Computed values

DFT-r2SCAN gives AuLiAg6Pt4 (I4/mmm, No. 139) a minimum optical phonon frequency ω_min at the Γ point (imaginary modes negative) of 45.25 cm^-1.

mBEEF gives vacancy-ordered double perovskite cesium tin(IV) bromide a theoretical minimum direct band gap of 2.121 eV.

PET-OMat-S (machine-learned potential) predicts that Au2ReTi3 (P4/mmm, No. 123) has a Voigt–Reuss–Hill shear modulus of 57.84 GPa, a VRH-averaged elastic modulus E of 154.3 GPa, a c11 of 234.7 GPa, a c12 of 116.7 GPa, a c13 of 128.1 GPa and a c33 of 183.3 GPa.

DFT-PBEsol gives chalcostibite copper antimony disulfide (+3% uniaxial strain along [100], other dimensions held) a theoretical minimum direct band gap of 0.863 eV. Experimentally, unstrained CuSbS2 (Pnma) has a smallest direct gap of 1.6 eV (300 K, optical absorption).

HSE06+BSE predicts that GaBiF6 (R-3, No. 148) (-0.5% biaxial strain in the (11-20) plane) has a binding energy of the lowest zero-momentum exciton of 1.282 eV, a lowest optically allowed excitonic transition energy of 5.309 eV and a refractive index at λ = 589 nm from the Bethe–Salpeter equation of 1.708.

DFT-r2SCAN gives half-Heusler BiPdSc a V/N of 22.6 Å^3/atom.

BLYP gives Cs2AsBr5 (I4mm, No. 107) a V/N of 47.4 Å^3/atom.

DFT-r2SCAN predicts that Zn2CdBeS4 (R3m, No. 160) (+3% biaxial strain in the (0001) plane) has an elastic strain energy of 14.41 meV atom⁻¹ and an avg. in-plane stress (+ = tension) of 3.769 GPa.

DFT-PBEsol gives Au2SbAsS4 (P1, No. 1) (-1% biaxial strain in the (010) plane) (remark: without LO-TO splitting) a highest phonon wavenumber at q = 0 (without LO–TO splitting) of 404 cm^-1.

PET-MAD-S 1.6 (machine-learned potential) predicts that ordered Hg0.75Zn0.25S0.5Te0.5 (Pmm2, No. 25) has a minimum optical phonon frequency ω_min at the Γ point (imaginary modes negative) of 16.93 cm^-1.

DFT-r2SCAN gives GaTaHf (Ima2, No. 46) a V/N of 18.0 Å^3/atom.

evGW0@r2SCAN predicts that ScAlN2 (P-4m2) (+1% biaxial strain in the (001) plane) has a theoretical minimum direct band gap of 4.558 eV.

r2SCAN+rVV10 predicts that Hf2Mn2Al3 (P6/mmm) (remark: not the ground state) has a ΔEf of -0.22 eV per atom.

MS-PBEl gives PtRh2Cd (Cmmm) (remark: doubtful: it includes the strain energy of another functional's geometry) a ΔEf of 0.01 eV per atom.

DFT-HSE06 predicts that MnEuSbF (Pmmn, No. 59) (at 3 GPa) has a net magnetization of 0.00 μB/atom.

HISS+SOC predicts that lutetium oxyorthosilicate (I41/amd, No. 141) has a theoretical minimum direct band gap of 5.855 eV. When Lu2SiO5 (C2/c) is measured, the optical gap is 6.6 eV (8 K).

PET-OMAD-S (machine-learned potential) predicts that B3PAsSb (P3m1, No. 156) (remark: without LO-TO splitting) has a highest phonon wavenumber at q = 0 (without LO–TO splitting) of 768 cm^-1.

RPA@r2SCAN gives BaHN (I4mm) (remark: doubtful: it includes the strain energy of another functional's geometry) a ΔEf of -0.66 eV per atom. In experiments on BaHN (Fm-3m), the formation enthalpy is -225 kJ/mol, or -0.777 eV/atom (298 K).

rVV10 gives In2MgCaI6 (Pm, No. 6) (remark: without LO-TO splitting) a highest phonon wavenumber at q = 0 (without LO–TO splitting) of 203 cm^-1.

DFT-HSE06 predicts that ordered In0.25Ga0.75P0.25As0.75 (R3m, No. 160) (+3% uniaxial strain along [1-100], other dimensions held) has a theoretical energy gap of 0.63 eV.

DFT (LDA) gives TiTaPtAl5 (P4/mmm) a mean density of states in a window of roughly ±0.2 eV centred on EF of 0.749 states/eV per atom.

MS-B86bl predicts that CsRb2Ir3S6 (Cm) (+2% biaxial strain in the (001) plane, other dimensions held) has an elastic strain energy of 10.69 meV atom⁻¹ and an avg. in-plane stress (+ = tension) of 3.843 GPa.

PET-OMat-S (machine-learned potential) gives CdZnHgSe3 (Cc, No. 9) (+2% uniaxial strain along [010], other dimensions held) an elastic strain energy of 2.668 meV atom⁻¹ and an axial stress under uniaxial loading (tensile positive) of 1.497 GPa.

DFT-PBEsol predicts that Pd2Ta (Cmcm, No. 63) (+1.6% biaxial strain in the (001) plane, other dimensions held) has an average nearest-neighbor distance of 2.721 Å, a shortest Ta–neighbor distance in the first coordination shell of 2.721 Å and a maximum distance from Ta to its first-shell neighbors of 2.867 Å.